Y2HfP3 [I4/mmm]
functional: vdW-DF2
cell volume per atom: 22 Å³/atom

VCr2 [C2/m]
functional: hybrid DFT (HSE06)
cell volume per atom: 12 Å³/atom

VGeAs [I4mm]
functional: DFT (r2SCAN)
cell volume per atom: 15 Å³/atom

SrRh2B2 [Fddd]
functional: DFT (PBEsol)
cell volume per atom: 15 Å³/atom
measured: volume 15.02 Å³/atom (diffraction)